Calculated properties

According to LDA, a neutral Ti-site vacancy (site 2 of 2) in Ti2SnPtS8 (P3m1) (36-atom cell, from the pure elements) (remark: doubtful: it includes the strain energy of another functional's geometry) has a ΔE_f of 5.47 eV.
According to HSE06, Zr-site Nb (6-fold site) in Zr3Ge2SiN8 (Imm2) (1 in 6) (remark: doubtful) has a calculated largest gap near E_F of 1.201 eV.
At the r2SCAN+D3(BJ) level, Mg4La2IrCu (Amm2) shows an electronic density of states near the Fermi level (within about 0.4 eV) of 0.559 states/eV per atom.
According to HSE06, Pt-site Au (4-fold site) in Sr2RuPt3Ge4 (P-4m2) (1 in 9) has an electronic density of states near the Fermi level (within about 0.4 eV) of 0.317 states/eV per atom.
According to PBEsol, the (100) surface plane of BaPtSi3 (I4mm) (8.8 Å film) has a calculated energy band gap of 0.00 eV. In the lab, bulk BaPtSi3 (I4mm) shows a band gap of 0 eV (a metal, no gap).
At the r2SCAN+SOC level, the (11-20) surface plane of IrF3 (R-3c) (12.4 Å film) (remark: doubtful: it includes the strain energy of another functional's geometry) shows a surface energy γ of 1.35 J m⁻².
At the HSE06 level, neutral antisite Cl on the Br sublattice in Rb2MnCl5Br (I4mm) (36-atom cell, from the pure elements) (remark: doubtful: it includes the strain energy of another functional's geometry) shows a ΔE_f of -0.34 eV.
According to r2SCAN, the (11-20) surface of NaIrS2 (P-3m1) (7.3 Å film) has an ionization potential of 4.62 eV.
According to r2SCAN, Ir4Ni5 (I4/mmm) has an electronic density of states near the Fermi level (within about 0.2 eV) of 1.456 states/eV per atom.
At the HSE06 level, BeZn2SeTe2 (P3m1) shows a lattice parameter a of 4.122 angstrom, a c of 10.10 angstrom, a ρ of 5.294 g/cm³, a mean distance to the closest neighbouring atom of 2.439 angstrom and a closest atom–atom distance of 2.218 angstrom.
According to MACE-MPA-0 (machine-learned potential), a neutral Br-site vacancy (site 1 of 2) in Cs2ReFBr5 (I4mm) (36-atom cell, from the pure elements) (remark: not the ground state) has a ΔE_f of 2.22 eV.
At the r2SCAN level, the (101) surface plane of Co2CuAl3 (P4/mmm) (5.4 Å film) (remark: doubtful: the reference from which the result counts may be unsound) shows a surface energy γ of 2.25 J m⁻².
At the HSE06 level, a neutral V vacancy in Hf3VAl2C2 (P3m1) (32-atom cell, from the pure elements) (remark: doubtful: it includes the strain energy of another functional's geometry) shows a ΔE_f of 3.84 eV.
At the r2SCAN+SOC level, a neutral Rh vacancy in Zr6RhSn (Pm-3) (32-atom cell, from the pure elements) shows a ΔE_f of 3.81 eV.
At the PBEsol level, ScCuIn (P-62m) (remark: without LO-TO splitting) shows a highest optical phonon frequency at Γ of 221 cm⁻¹.
According to PET-MAD-S 1.6 (machine-learned potential), the (100) surface plane of Ti4N3 (I4/mmm) (4.2 Å film) has a surface energy γ of 1.93 J m⁻².